{"formula": "ScGeSb₃Te₇", "sg": "No. 156", "case": "Ge(Te)⁰ (site 2 of 7), 36 atoms per supercell", "xc": "SCAN0", "remark": "doubtful", "computed widest DOS gap near the Fermi level EF [eV]": 0.468, "computed highest occupied to lowest unoccupied eigenvalue gap [eV]": 0.468}
{"formula": "ZrSSe", "sg": "No. 156", "xc": "GW (G0W0 from r2SCAN)", "computed widest DOS gap near the Fermi level EF [eV]": 1.036, "computed highest occupied to lowest unoccupied eigenvalue gap [eV]": 1.036, "measured": "ZrSSe (alloy, P-3m1): band gap = 1.32 eV (optical absorption)"}
{"formula": "wolframite-type NiMoO₄", "case": "Cd(Ni), 1 in every 4 substituted", "xc": "hybrid DFT (HSE06)", "remark": "not the ground state", "computed widest DOS gap near the Fermi level EF [eV]": 3.446, "computed highest occupied to lowest unoccupied eigenvalue gap [eV]": 3.446, "total spin magnetic moment of the cell [μB]": 6, "maximum site-projected spin moment [μB]": 1.760, "measured": "undoped NiMoO4 (P2/c): band gap = 1.7 eV (polycrystal, 295 K, optical reflectance edge)"}
{"formula": "CdI2-type SnSe₂", "case": "Cd(Sn), 1 in every 9 substituted", "xc": "hybrid DFT (HSE06)", "computed widest DOS gap near the Fermi level EF [eV]": 0.875, "computed highest occupied to lowest unoccupied eigenvalue gap [eV]": 0.000, "measured": "undoped SnSe2 (P-3m1): band gap = 1.2 eV (300 K, optical absorption)"}
{"formula": "Mg₈O₂AsS₅", "sg": "No. 8", "case": "far configuration", "xc": "HLE17", "computed widest DOS gap near the Fermi level EF [eV]": 1.634, "computed highest occupied to lowest unoccupied eigenvalue gap [eV]": 0.991}
{"formula": "strontium aluminum niobium oxide (Sr₂AlNbO₆)", "sg": "No. 225", "case": "In(Nb), 1 in every 4 substituted", "xc": "DFT (PBEsol)", "remark": "doubtful: the moment doesn't fit the electron count, so bands are partly filled on this k-mesh", "computed widest DOS gap near the Fermi level EF [eV]": 2.975, "computed highest occupied to lowest unoccupied eigenvalue gap [eV]": 0.000}
{"formula": "ordered Mg₀.₃₇₅Cd₀.₃₇₅Zn₀.₂₅O", "sg": "No. 38", "xc": "hybrid DFT (HSE06)", "computed widest DOS gap near the Fermi level EF [eV]": 1.988, "computed highest occupied to lowest unoccupied eigenvalue gap [eV]": 1.988}
{"formula": "scheelite ScVO₄", "case": "Te(Sc), 1 in every 10 substituted", "xc": "MVS", "computed widest DOS gap near the Fermi level EF [eV]": 2.049, "computed highest occupied to lowest unoccupied eigenvalue gap [eV]": 0.000, "measured": "undoped ScVO4 (I41/amd): optical gap = 3.49 eV (77 K, lowest band of the luminescence excitation spectrum)"}
{"formula": "Al₂B₂P₃Sb", "sg": "No. 160", "xc": "TM", "computed widest DOS gap near the Fermi level EF [eV]": 0.580, "computed highest occupied to lowest unoccupied eigenvalue gap [eV]": 0.580}
{"formula": "Li3NbO4", "sg": "I-43m", "case": "Al substituting for Nb, 1 in 4", "xc": "DFT (LDA)", "computed widest DOS gap near the Fermi level EF [eV]": 3.403, "computed highest occupied to lowest unoccupied eigenvalue gap [eV]": 0.051}
{"formula": "ordered Sn₀.₅Ge₀.₅Se₀.₂₅Te₀.₇₅", "sg": "No. 160", "case": "Au(Ge) (next to 3 Se and 3 Te), 1 in every 8 substituted", "xc": "hybrid DFT (HSE06)", "computed widest DOS gap near the Fermi level EF [eV]": 0.343, "computed highest occupied to lowest unoccupied eigenvalue gap [eV]": 0.000}
{"formula": "indium gallium zinc oxide (InGaZnO₄)", "sg": "No. 160", "case": "Ag(In), 1 in every 4 substituted", "xc": "HISS", "computed widest DOS gap near the Fermi level EF [eV]": 2.487, "computed highest occupied to lowest unoccupied eigenvalue gap [eV]": 2.487, "total spin magnetic moment of the cell [μB]": 2, "maximum site-projected spin moment [μB]": 0.907, "measured": "undoped InGaZnO4 (R-3m): band gap = 3.27 eV (powder, optical gap)"}
{"formula": "Zr₃S₂Se₄", "case": "S(Se)⁰ (site 2 of 2) in a sheet, 27 atoms per supercell", "xc": "r2SCAN+rVV10", "computed widest DOS gap near the Fermi level EF [eV]": 0.997, "computed highest occupied to lowest unoccupied eigenvalue gap [eV]": 0.997}
{"formula": "ordered InSe₀.₇₅S₀.₂₅", "case": "V(In)⁰ (site 8 of 8) in a sheet, 32 atoms per supercell", "xc": "HSE03", "remark": "doubtful: the cells may differ in a second way, such as a distortion that only some of them made, so their differences needn't come from the stated change", "computed widest DOS gap near the Fermi level EF [eV]": 1.563, "total spin magnetic moment of the cell [μB]": 1, "maximum site-projected spin moment [μB]": 0.251}
{"formula": "2H-YCuO2", "sg": "P63/mmc", "xc": "BLYP", "computed widest DOS gap near the Fermi level EF [eV]": 2.887, "computed highest occupied to lowest unoccupied eigenvalue gap [eV]": 2.887, "measured": "YCuO2 (phase not stated): optical gap = 3.5 eV"}
{"formula": "barium zirconium titanium oxide (Ba₃Zr₂TiO₉)", "sg": "No. 164", "case": "Gd(Ba) (site 2 of 2), 1 in every 9 substituted", "xc": "DFT (PBEsol)", "computed widest DOS gap near the Fermi level EF [eV]": 2.723, "computed highest occupied to lowest unoccupied eigenvalue gap [eV]": 0.000}
{"formula": "Ba6Ni5O15", "sg": "R32", "case": "neutral Ba vacancy (8-fold site), 26-atom cell", "xc": "hybrid DFT (HSE06)", "computed widest DOS gap near the Fermi level EF [eV]": 1.809, "computed highest occupied to lowest unoccupied eigenvalue gap [eV]": 1.809, "total spin magnetic moment of the cell [μB]": 2, "maximum site-projected spin moment [μB]": 1.314}
{"formula": "CaSiN2", "sg": "Pna21", "case": "Ge substituting for N (site 2 of 2), 1 in 16", "xc": "BLYP", "computed widest DOS gap near the Fermi level EF [eV]": 1.541, "computed highest occupied to lowest unoccupied eigenvalue gap [eV]": 0.363, "measured": "undoped CaSiN2 (orthorhombic, Pbca): optical gap = 4.16 eV (powder, diffuse reflection spectrum)"}
{"formula": "Zn₄P₆N₁₂O", "sg": "No. 217", "xc": "SCAN0", "computed widest DOS gap near the Fermi level EF [eV]": 5.530, "computed highest occupied to lowest unoccupied eigenvalue gap [eV]": 5.530}
{"formula": "Ba7F12Cl2", "sg": "P-6", "case": "Se substituting for Cl (18-fold site), 1 in 4", "xc": "r2SCAN+D4", "computed widest DOS gap near the Fermi level EF [eV]": 4.870, "computed highest occupied to lowest unoccupied eigenvalue gap [eV]": 0.000}
{"formula": "Ba₃SSe₂", "sg": "No. 164", "case": "S(Se)⁰, 24 atoms per supercell", "xc": "hybrid DFT (HSE06)", "computed widest DOS gap near the Fermi level EF [eV]": 2.949, "computed highest occupied to lowest unoccupied eigenvalue gap [eV]": 2.949}
{"formula": "breyite (CaSiO3)", "sg": "P-1", "case": "Ta substituting for Ca (site 2 of 3), 1 in 6", "xc": "DFT (PBEsol)", "computed widest DOS gap near the Fermi level EF [eV]": 3.741, "computed highest occupied to lowest unoccupied eigenvalue gap [eV]": 0.202}
{"formula": "ordered Hf₀.₂₅Zr₀.₇₅O₂", "sg": "No. 121", "xc": "DFT (r2SCAN)", "computed widest DOS gap near the Fermi level EF [eV]": 4.693, "computed highest occupied to lowest unoccupied eigenvalue gap [eV]": 4.693}
{"formula": "CuFeBr₃I", "sg": "No. 1", "xc": "r2SCANh", "computed widest DOS gap near the Fermi level EF [eV]": 1.696, "computed highest occupied to lowest unoccupied eigenvalue gap [eV]": 1.696, "maximum site-projected spin moment [μB]": 3.885}